Formula, Space group, System, Functional, Remark, Result, lab value
NbCoGe(112̄0), #186, 4.0 Å film, LDA, -, density of states within about 0.2 eV of the Fermi level 0.746 states/eV per atom, -
SrCaNi₃(112̄0), #156, 8.0 Å film, LDA, -, density of states within about 0.2 eV of the Fermi level 1.177 states/eV per atom, -
CaAuGa(110), #12, 7.8 Å film, r2SCAN+SOC, -, density of states within about 0.2 eV of the Fermi level 0.642 states/eV per atom, -
ScAs, -, "(001) film, about 14 Å thick", PBEsol, -, density of states within about 0.2 eV of the Fermi level 0.136 states/eV per atom, -
FeAl (iron monoaluminide), #74, -, HSE06, "doubtful: the cells may be in different spin or electronic states, so their differences needn't come from the stated change", density of states within about 0.2 eV of the Fermi level 0.380 states/eV per atom; spin polarisation near the Fermi level -59.07 %; largest spin moment on one atom 2.787 μB, FeAl (Pm-3m): ordered moment 0 μB (for Fe)
Nb4VMn5, P4/mmm, "(101) surface, 8.8 Å film", PBEsol, -, density of states within about 0.2 eV of the Fermi level 0.975 states/eV per atom, -
Rh3Cu, R-3m, "(11-20) surface, 5.3 Å film", LDA, -, density of states within about 0.2 eV of the Fermi level 1.909 states/eV per atom, -
SnAs, -, "(100) film, about 8 Å thick", r2SCAN, -, density of states within about 0.2 eV of the Fermi level 0.494 states/eV per atom, -
CaLaCo₄P₄(101), #123, 14.2 Å film, PBEsol, -, density of states within about 0.2 eV of the Fermi level 0.642 states/eV per atom; spin polarisation near the Fermi level 20.29 %; largest spin moment on one atom 0.537 μB, -
MnFe₂Co, -, "thin (112̄0)-oriented layer, about 7 Å thick", PBEsol, doubtful, density of states within about 0.2 eV of the Fermi level 1.259 states/eV per atom; spin polarisation near the Fermi level -2.40 %; largest spin moment on one atom 2.625 μB, -
Rh₅Co(101̄0), #164, 4.6 Å film, PBEsol, -, density of states within about 0.2 eV of the Fermi level 1.769 states/eV per atom; spin polarisation near the Fermi level -9.47 %; largest spin moment on one atom 1.881 μB, -
Pd₂NiAu₃Sn₆(100), #12, 10.8 Å film, optB86b-vdW, -, density of states within about 0.2 eV of the Fermi level 0.514 states/eV per atom, -
Au₅Ag₆Ga(001), #71, 17.9 Å film, HSE06, -, density of states within about 0.2 eV of the Fermi level 0.221 states/eV per atom, -
GeSiCSn, Pmm2, "(010) surface, 16.9 Å film", BEEF-vdW, doubtful, density of states within about 0.2 eV of the Fermi level 0.249 states/eV per atom, -
AlSnS₂(100), #140, 7.8 Å film, r2SCAN, -, density of states within about 0.2 eV of the Fermi level 0.323 states/eV per atom, -
ZrPtIn(110), #216, 4.5 Å film, HSE06, -, density of states within about 0.2 eV of the Fermi level 0.981 states/eV per atom, -
Hf₃Ru₂Ir(110), #123, 9.2 Å film, HSE06, -, density of states within about 0.2 eV of the Fermi level 0.298 states/eV per atom, -
BaCu₂Sb₂(100), #129, 6.9 Å film, r2SCAN+SOC, -, density of states within about 0.2 eV of the Fermi level 0.429 states/eV per atom, -
Ca₅PdAu₄(110), #123, 7.5 Å film, r2SCAN, -, density of states within about 0.2 eV of the Fermi level 0.564 states/eV per atom, -
SrSb₂(010), #11, 6.5 Å film, HSE06, doubtful, density of states within about 0.2 eV of the Fermi level 0.201 states/eV per atom, -
HfTa₅Mo₄(110), #123, 4.5 Å film, PBEsol, doubtful, density of states within about 0.2 eV of the Fermi level 1.107 states/eV per atom, -
CoPt₃(110), #47, 4.4 Å film, LDA, doubtful, density of states within about 0.2 eV of the Fermi level 1.665 states/eV per atom; spin polarisation near the Fermi level -34.65 %, -
SrAgZn₂In(100), #44, 8.6 Å film, WC, -, density of states within about 0.2 eV of the Fermi level 0.553 states/eV per atom, -
Co2AlGe2, P-3m1, -, r2SCAN, -, density of states within about 0.2 eV of the Fermi level 0.374 states/eV per atom, -
La₂InGa(110), #225, 10.8 Å film, rev-vdW-DF2, -, density of states within about 0.2 eV of the Fermi level 0.796 states/eV per atom, -
Ti₃Bi(100), #140, 10.7 Å film, LDA, -, density of states within about 0.2 eV of the Fermi level 1.331 states/eV per atom, -
Sc₂Rh₄ZnSn, #166, -, PBEsol, -, density of states within about 0.2 eV of the Fermi level 0.189 states/eV per atom; shear modulus (Hill average) 81.83 GPa; Young's modulus (Hill average) 212.6 GPa; elastic constant C11 294.9 GPa; elastic constant C12 122.0 GPa; elastic constant C13 113.1 GPa, -
UFe2Si2, I4/mmm, -, PBEsol, -, density of states within about 0.2 eV of the Fermi level 0.800 states/eV per atom; spin polarisation near the Fermi level -9.44 %; largest spin moment on one atom 0.418 μB, -
AlCu(010), #11, 8.0 Å film, vdW-DF-C09, -, density of states within about 0.2 eV of the Fermi level 0.338 states/eV per atom, -
Hf₄TiC₅(100), #87, 7.2 Å film, HSE06, -, density of states within about 0.2 eV of the Fermi level 0.074 states/eV per atom, -
Sc2SbBi, Pbcm, "(010) surface, 10.8 Å film", optB88-vdW, -, density of states within about 0.2 eV of the Fermi level 0.205 states/eV per atom, -
ScTeSe₄, #12, -, r2SCAN+rVV10, -, density of states within about 0.2 eV of the Fermi level 0.475 states/eV per atom, -